phi-AgIn2 (I4/mcm), -1% biaxial strain in the (001) plane | r2SCAN (remark: without LO-TO splitting) | ω$_{max}$(Γ): 162 cm-1
sulphur trioxide (No. 14) | rVV10 (remark: without LO-TO splitting) | ω$_{max}$(Γ): 1429 cm-1
InAl$_{7}$As$_{5}$Bi$_{3}$ (No. 160) | r2SCAN (remark: without LO-TO splitting) | ω$_{max}$(Γ): 373 cm-1
LaAlSi2 (P-3m1) | PET-MAD-S 1.6 (machine-learned potential) (remark: without LO-TO splitting) | ω$_{max}$(Γ): 375 cm-1
Mg$_{4}$PtCu (No. 97) | PET-OMat-S (machine-learned potential) (remark: without LO-TO splitting) | ω$_{max}$(Γ): 273 cm-1
LaMnSi$_{3}$ (No. 107) | r2SCAN (remark: without LO-TO splitting) | ω$_{max}$(Γ): 395 cm-1
barium trisulfide (No. 41) | r2SCAN (remark: without LO-TO splitting) | ω$_{max}$(Γ): 479 cm-1
PbMgC2O6 (R-3) | r2SCAN (remark: without LO-TO splitting) | ω$_{max}$(Γ): 1441 cm-1
Ta$_{3}$MoGeP$_{3}$ (No. 38) | PBEsol (remark: without LO-TO splitting) | ω$_{max}$(Γ): 398 cm-1
LiBaScSb$_{2}$ (No. 119) | PBEsol (remark: without LO-TO splitting) | ω$_{max}$(Γ): 347 cm-1
MoRh$_{5}$ (No. 189) | PET-OMAD-S (machine-learned potential) (remark: without LO-TO splitting) | ω$_{max}$(Γ): 242 cm-1
BiGaO$_{3}$ (No. 54), ε$_{biax}$ = +1.5% in the (010) plane, all other strains zero | PBEsol (remark: without LO-TO splitting) | ω$_{max}$(Γ): 690 cm-1
MgCdCa2O4 (R3m) | SevenNet-l3i5 (machine-learned potential) (remark: without LO-TO splitting) | ω$_{max}$(Γ): 567 cm-1
Ag2Te2Se (C2/m) | r2SCAN (remark: without LO-TO splitting) | ω$_{max}$(Γ): 188 cm-1
CrAg8 (I4/mmm) | r2SCAN (remark: without LO-TO splitting) | ω$_{max}$(Γ): 176 cm-1
B3 beryllium selenide | HSE06 (remark: without LO-TO splitting) | ω$_{max}$(Γ): 512 cm-1; vs experimental value: BeSe (F-43m): highest zone-centre phonon 501 cm⁻¹ (film, Raman scattering)